Simulation summary

## Bi2ZnB2O7 (Pba2)
vdW-DF3-opt2 results
enthalpy of formation: -1.94 eV per atom

## neighborite (NaMgF3)
revTPSS results
enthalpy of formation: -3.21 eV per atom
experiment: formation enthalpy -1716 kJ/mol (298 K)